crystal & space group & case & method & result & experiment \\
\hline
CaYC4 & No. 65 & +3% uniaxial strain parallel to [001] & HISS & volume 15 Å³ per atom & - \\
GeSi5C6 & Pmm2 & - & r2SCAN & density 3.729 g/cm³; mean distance to the nearest neighbour 1.889 Å; lattice constant a 3.105 Å; lattice constant b 9.317 Å; lattice constant c 4.389 Å; mean distance from the Ge site to its 4 nearest neighbours 1.962 Å & - \\
In7N2P4As & No. 160 & -2.25% uniaxial strain parallel to [11-20] & PET-MAD-S 1.6 (machine-learned potential) & lowest optical phonon at the zone centre (negative if imaginary) 27.65 cm⁻¹ & - \\
Ca2ZrSnN4 & P2/m & - & PBEsol & formation energy -1.1 eV per atom & - \\
NiAuIn & No. 216 & - & HSE06 & calculated band gap 0.0 eV & - \\
AgAlS2 & R-3m & - & r2SCAN & volume 20 Å³ per atom & AgAlS2 (P3m1): volume 18.14 Å³/atom (diffraction) \\
Ga7P4As2Sb & No. 160 & - & HSE06 & calculated smallest direct gap 0.572 eV; hole mass (harmonic mean over directions) 0.212 m_e & - \\
LuGa3Al2 & No. 164 & - & PBEsol & bulk modulus 79 GPa & - \\